First-principles data

[r2SCAN, for the best-conducting or the mean polarisation] monoclinic Sr2Zn3Ge (Cm, No. 8), wavelength: 1000, thickness: 10 (remark: above a zero of ε1 at 0.82 eV that is too damped to count): lowest plasmon energy ħω_p (highest-conductivity or averaged polarization) = 11.52 eV
[DFT-r2SCAN] CdInCrS4 (Imma): formation energy per atom = -0.89 eV atom⁻¹
[DFT-r2SCAN] alpha-Sr2VO4 (I4/mmm): formation energy per atom = -3.06 eV atom⁻¹
[DFT-r2SCAN] Sr3Rh2O7 (I4/mmm): V/N = 13.1 A^3/atom
[DFT-r2SCAN] C15 HfFe2 (Fd-3m, No. 227): maximum magnetic moment on an individual atom = 2.45 μB, magnetic polarization J = 0.99 T, absolute spin polarisation at the Fermi level = 3 %, energy advantage of parallel spin alignment over the best alternative arrangement = 173 meV per magnetic atom [experimental value: net moment 1.12 μB/atom (at 4.2 K)]
[DFT-HSE06] trigonal CaZn2P2 (P-3m1, No. 164): formation energy per atom = -0.81 eV atom⁻¹
[DFT-HSE06] orthorhombic LiVN2 (Pna21, No. 33): calculated electronic band gap = 2.28 eV
[Boltzmann equation in r2SCAN] monoclinic Cu2ZnGeSe2S2 (C2, No. 5): off-diagonal share of the lattice thermal conductivity at 300 K from r2SCAN Boltzmann transport = 1.53 %, r2SCAN anisotropy ratio (max/min) of the lattice thermal conductivity κL at 300 K = 1.03, κ_lat along the lowest-conductivity axis (T = 300 K, r²SCAN) = 6.40 W/(m K), mean phonon Γ/ω (r2SCAN, 300 K) = 2.3 %, average lattice thermal conductivity at 300 K from the Boltzmann transport equation with r2SCAN = 6.47 W/(m K)
[DFT-r2SCAN] Heusler MgNi2Sb: D_calc = 7.67 g cm⁻³, energy relative to the most stable decomposition products = 127 meV atom⁻¹, cohesive energy = 3.59 eV atom⁻¹, N(EF) = 0.39 per eV per atom
[r2SCAN, from the Fermi surface] orthorhombic HfTaAs (Pnma, No. 62): mean plasma frequency = 3.30 eV
[r2SCAN+U] triclinic KNa2BaFeTi3Si4O18 (P1, No. 1): calculated minimum direct band gap = 2.91 eV, calculated energy gap including spin-orbit interaction = 2.91 eV
[r2SCAN+U] CsBa2Cr2F11 (I4/mmm): V/N = 17.2 A^3/atom [experimental value: volume 17.24 Å³/atom (293 K, diffraction)]
[DFT-r2SCAN] monoclinic Cu3TeS2 (C2/m, No. 12), (201) face: surface formation energy = 0.29 J/m^2
[DFT-HSE06] trigonal Mn4Nb2O9 (P-3c1, No. 165) (remark: without scattering by spins): κL along a at 300 K (HSE06, BTE) = 3.51 W/(m K), κL along b at 300 K (BTE, HSE06) = 3.51 W/(m K), c-axis lattice thermal conductivity at 300 K from the Boltzmann transport equation with HSE06 = 4.39 W/(m K), mean lattice contribution to the thermal conductivity at 300 K with all elements monoisotopic (Boltzmann equation, HSE06) = 3.81 W/(m K), BTE-calculated κ_latt in the direction of easiest heat flow at 300 K (DFT-HSE06) = 4.39 W/(m K)
[DFT (LDA)] rhombohedral Ho4BS3 (R-3m, No. 166): modulus of elasticity in shear = 51 GPa, E = 133 GPa
[Eliashberg theory (on r2SCAN's linear response, with PBEsol's spin-orbit correction)] trigonal Sc3Sb2Se (P-3m1, No. 164), spin-orbit: if heavy: Tc from the isotropic Eliashberg equations using r2SCAN with any SOC correction applied = 0.0 K, Tc (anisotropic Eliashberg, r2SCAN, any SOC correction included) = 0.0 K, r2SCAN electron-phonon coupling constant λ including any spin-orbit correction = 0.26, α²F-weighted log-average phonon energy from r2SCAN, including any correction for SOC = 18.0 meV, r2SCAN electronic specific heat coefficient γ, including any spin-orbit correction = 5.97 mJ/(mol K²), product λ⟨ω²⟩ of EPC constant and mean square phonon frequency = 104 meV²
[DFT-r2SCAN] AuSn5As4 (I4/mmm), (001) surface: surface formation energy = 0.35 J/m^2
[r2SCAN with the gap of HSE06, with independent particles] hexagonal Al5C3N (P63/mmc, No. 194): n_max at 1310 nm = 2.60
[r2SCAN+rVV10] orthorhombic BaAu2SnS4 (I222, No. 23): V/N = 25.9 A^3/atom
[DFT-HSE06] trigonal Zn2Mn2Nb2O9 (P-3c1, No. 165) (remark: without scattering by spins): κL along a at 300 K (HSE06, BTE) = 2.00 W/(m K), κL along b at 300 K (BTE, HSE06) = 2.00 W/(m K), c-axis lattice thermal conductivity at 300 K from the Boltzmann transport equation with HSE06 = 2.34 W/(m K), mean lattice contribution to the thermal conductivity at 300 K with all elements monoisotopic (Boltzmann equation, HSE06) = 2.14 W/(m K), BTE-calculated κ_latt in the direction of easiest heat flow at 300 K (DFT-HSE06) = 2.34 W/(m K)
[DFT-r2SCAN] triclinic Li2Cu3 (P-1, No. 2), (010) face: surface formation energy = 0.98 J/m^2
[DFT-PBEsol] rhombohedral Bi6IrO12 (R-3, No. 148): maximum magnetic moment on an individual atom = 0.73 μB, magnetic polarization J = 0.00 T, energy advantage of parallel spin alignment over the best alternative arrangement = -69 meV per magnetic atom
[DFT-PBEsol] orthorhombic V3Cr2B6 (Cmmm, No. 65), (151) face, nonmagnetic calculation: surface formation energy = 3.46 J/m^2
[DFT-HSE06] monoclinic KScP4O12 (C2/c, No. 15): calculated minimum direct band gap = 6.67 eV
[r2SCAN+rVV10] Ti5NbC3 (C2/m), (10-1) surface: surface formation energy = 2.96 J/m^2
[DFT-r2SCAN] hexagonal SmCuAl (P-62m, No. 189) (remark: 4f moments left out): net spin moment = 0.00 μB per atom
[DFT-r2SCAN] tetragonal AgCuGa2Se4 (I-4, No. 82): net spin moment = 0.00 μB per atom
[DFT-PBEsol] tetragonal La4SbTe7 (P-4m2, No. 115): modulus of elasticity in shear = 31 GPa, E = 79 GPa
[r2SCAN+rVV10] tetragonal ordered Zr0.5Ti1.5As (I4mm, No. 107): width of the energy window where the principal components of Re ε differ in sign = 0.00 eV, C* = 5, lightness in CIE L*a*b* colour space = 76, a* (+ red, − green) = 2, CIELAB b* = 4, minimum principal-axis plasma energy ħω_p,min = 2.10 eV
[DFT-r2SCAN] monoclinic YCBr (C2/m, No. 12): minimum principal-axis plasma energy ħω_p,min = 0.33 eV, intermediate-to-maximum principal plasma frequency ratio = 0.74, solar absorptance of a flat surface = 54 %, daylight transmittance at a film thickness of 10 nm = 94 %, localised surface plasmon Q factor (−ε1/ε2) for 633 nm light = 0.00, R(633 nm) = 35 %
[DFT-r2SCAN] tetragonal Ti3Zn2Al2 (I4/mmm, No. 139), (001) face: surface formation energy = 1.36 J/m^2
[r2SCAN+rVV10] ZrSnTe4 (Cmc21): lattice thermal conductivity along the a axis at 300 K from the Boltzmann transport equation with r2SCAN = 5.95 W/(m K), κL along b at 300 K (r2SCAN, phonon BTE) = 0.83 W/(m K), r2SCAN BTE lattice thermal conductivity along c at 300 K = 2.00 W/(m K), cutoff MFP giving half of the total lattice thermal conductivity at 300 K by the BTE with the r2SCAN meta-GGA = 45.8 nm, 4-phonon to total scattering rate ratio for heat-carrying modes (phonon BTE, r2SCAN, 300 K) = 5.5 %, largest principal value of the r2SCAN BTE lattice thermal conductivity tensor at 300 K = 5.95 W/(m K)